Simulation summary

At the DFT (PBEsol) level, rhombohedral Ag2NbO6Ta [R3] ((0001) plane strained biaxially by +1.5%) shows a calculated direct band gap of 1.992 eV. At the PET-OMAD-S (machine-learned potential) level, tetragonal HgSbZn [P4/nmm] (remark: doubtful: it relaxed to a cell whose proportions differ from the given one's by over 8%) shows a stiffness matrix element C11 of 38.34 GPa, a stiffness matrix element C12 of 40.90 GPa, a stiffness matrix element C13 of 27.76 GPa, a stiffness matrix element C33 of 41.73 GPa and a stiffness matrix element C44 of 1.59 GPa. At the DFT (PBEsol) level, orthorhombic GdPd [Cmcm] (-1.5% axial strain in the [010] direction) shows a longest Gd–neighbour distance in the first coordination sphere of 2.990 Å and a mean ε_trans of 0.559 %. According to optB86b-vdW, anatase (O2Ti) ((100) plane strained biaxially by -3%) has a calculated electronic band gap of 2.0 eV. In the lab, unstrained O2Ti (anatase, I41/amd) shows a band gap of 3.2 eV. At the DFT-LDA level, orthorhombic C3Nb2Ta [Immm] ((001) plane strained biaxially by -2%) shows a calculated electronic band gap of 0.0 eV. At the LAK level, rhombohedral AlB3N2P2 [R3m] (under an applied pressure of 9 GPa) shows a conduction-band effective mass of 0.42 m_e. According to PET-OMAD-S (machine-learned potential), monoclinic MoNbScV [Pm] has a shear modulus (VRH average) of 38.00 GPa, a Young's modulus E in the Hill approximation of 104.2 GPa, a Poisson's ratio (Voigt–Reuss–Hill average) of 0.371, a longitudinal wave velocity of the polycrystalline aggregate of 5.069 km s⁻¹, a transverse sound velocity v_t of the polycrystalline aggregate of 2.295 km s⁻¹ and a Debye characteristic temperature from elastic data of 303.3 K. According to r2SCAN meta-GGA, monoclinic AlAsGaIn2N3 [Cm] has a volume of 15 A^3/atom. At the DFT (PBE) level, A15 IrTi3 (-2.4% axial strain in the [111] direction) shows a volume of 16 A^3/atom. Experimentally, unstrained IrTi3 (Pm-3n) has a volume of 15.71 Å³/atom (diffraction). According to GFN1-xTB (tight binding), monoclinic ordered Ge0.25Si0.75 [Cm] (+2% axial strain in the [001] direction) has a volume of 24 A^3/atom. At the DFT-LDA level, tetragonal O2PbSn [P4mm] (uniaxial strain ∥ [110]: +1.5%, transverse dimensions constant) shows a calculated electronic band gap of 0.5 eV. According to GFN1-xTB (tight binding), CuAu-ordered In0.5Ga0.5P [P-4m2] has a volume of 24 A^3/atom. At the DFT (PBE) level, RuMoGeSi3 [P4mm] (remark: doubtful: it includes the strain energy of another functional's geometry) shows a formation energy from the elements of -0.3 eV/atom. At the DFT-LDA level, rhombohedral AsBrCaZn [R3m] shows a volume of 32 A^3/atom. According to PET-MAD-S 1.6 (machine-learned potential), orthorhombic B2Mo3P2W3 [Amm2] has a bulk modulus B_0 of 274 GPa. At the rev-vdW-DF2 level, trigonal Ga2Ge2Se5 [P-3m1] shows a formation energy from the elements of -0.3 eV/atom. According to DFT (PBEsol), monoclinic Pd7Se2 [P21/c] has a near-Fermi-level density of states (DOS, window half-width ≈ 0.4 eV) of 0.561 states/eV per atom. According to SevenNet-l3i5+D3(BJ) (machine-learned potential), rhombohedral Bi2SSeTe [R3m] ((0001) plane strained biaxially by +1%) has a volume of 29 A^3/atom. At the DFT (PBEsol) level, orthorhombic AsGa2In2P3 [Pmm2] (-2% axial strain in the [100] direction) shows a longest Ga–neighbour distance in the first coordination sphere of 2.465 Å and a mean ε_trans of 0.499 %. According to DFT (PBE), tetragonal ordered Cs0.5Rb0.5 [P4/mmm] ((001) plane strained biaxially by -3.6%) has a near-Fermi-level density of states (DOS, window half-width ≈ 0.2 eV) of 0.998 states/eV per atom and an average v_F of 4.755 10⁵ m/s. According to RPBE, hexagonal CW [P63mc] (in the unit cell of WN) (remark: doubtful) has a near-Fermi-level density of states (DOS, window half-width ≈ 0.2 eV) of 0.220 states/eV per atom and an average v_F of 3.881 10⁵ m/s. At the GFN1-xTB (tight binding) level, trigonal C8PbSi7 [P3m1] shows a conduction-band effective mass of 0.60 m_e. At the DFT (PBEsol) level, cubic FeS8Ta4 [F-43m] shows a calculated electronic band gap of 0.0 eV. According to DFT (PBE), Pb7S4Se3 [R-3m] (-2% uniaxial strain along [11-20]) has an elastic strain energy of 2.200 meV per atom and an axial stress under uniaxial loading (tensile positive) of -1.245 GPa.